Calculated properties

PW91 run on HfSSe, 2D form (remark: without LO-TO splitting) finished: top optical phonon = 305 cm-1
HSE06@PBE run on AlSbO4 (space group I-4), at 1.5 GPa finished: theoretical band gap = 4.8 eV
PBEsol run on AlVC2 (space group P3m1, #156) finished: volume = 10 Å³/atom
MACE-MPA-0 (machine-learned potential) run on Au4CuAl5 (space group P-6m2, #187) (remark: doubtful: it relaxed to a cell whose proportions differ from the given one's by over 8%) finished: lowest optical phonon at the zone centre (negative if imaginary) = 29.99 cm⁻¹
PBE run on CsCdF2I (space group Pmmm, #47), +1% biaxial (001) strain at constant perpendicular cell length finished: hole mass (harmonic mean over directions) = 0.755 m_e, energy relative to the unstrained cell = 0.993 meV/atom, mean in-plane stress, positive in tension = 0.740 GPa
MACE-MPA-0 (machine-learned potential) run on CdHg2Se3 (space group Imm2, #44) finished: shear modulus (Hill average) = 12.96 GPa, Young's modulus (Hill average) = 35.01 GPa, Poisson's ratio (Hill average) = 0.350, longitudinal speed of sound in a polycrystal = 2.891 km/s, transverse speed of sound in a polycrystal = 1.387 km/s, elastic Debye temperature = 148.1 K
PBE+D3(BJ) run on rock-salt calcium oxide, P = 3 GPa finished: volume = 13 Å³/atom; vs experiment: CaO (Fm-3m) at ambient pressure: volume 13.92 Å³/atom (298 K, diffraction)
PET-OMat-S (machine-learned potential) run on Cd5HgTe6 (space group P3m1, #156) (remark: without LO-TO splitting) finished: top optical phonon = 147 cm-1
SCAN run on ScH2F (space group P4/mmm, #123) finished: energy of formation = -1.6 eV/atom
LDA run on HfMn2 (space group P63/mmc, #194), +2% biaxial (11-20) strain at constant perpendicular cell length finished: theoretical band gap = 0.0 eV
revTPSS run on HfZr3O8 (space group Cmmm, #65) (remark: doubtful: it includes the strain energy of another functional's geometry) finished: energy of formation = -3.4 eV/atom
RPBE run on IrAl2 (space group P4/mmm) finished: volume = 18 Å³/atom
optB88-vdW run on Nb2VN3 (space group P-6m2), +1.2% biaxial strain in the (0001) plane finished: density of states within about 0.4 eV of the Fermi level = 0.227 states/eV per atom
r2SCAN run on zircon-type lutetium orthovanadate (space group I41/amd, #141), uniaxially strained by +1.5% along [001] finished: lowest optical phonon at the zone centre (negative if imaginary) = 100.4 cm⁻¹
PBEsol run on Cd3MnAs2I2 (space group P3m1), no spin finished: volume = 30 Å³/atom
LDA run on cadmium chloride (space group P-3m1, #164) finished: theoretical smallest direct gap = 3.211 eV; vs experiment: CdCl2 (R-3m): band gap 6.4 eV (single crystal, near-normal-incidence reflectance)